DFT results

| formula | symmetry | system | functional | result | lab value |
|---|---|---|---|---|---|
| AlHf2B6 | #191 | - | TM | ΔHf -0.72 eV per atom | - |
| IrCa2Si | #38 | - | LAK | atomic volume 24.5 Å3/atom | - |
| cubic BAs | F-43m | -1% uniaxial strain along [001] | DFT-PBEsol | atomic volume 13.6 Å3/atom | unstrained BAs (F-43m): volume = 13.63 Å³/atom (diffraction) |
| Li4NCl | R-3m | - | DFT-PBEsol | atomic volume 12.3 Å3/atom | - |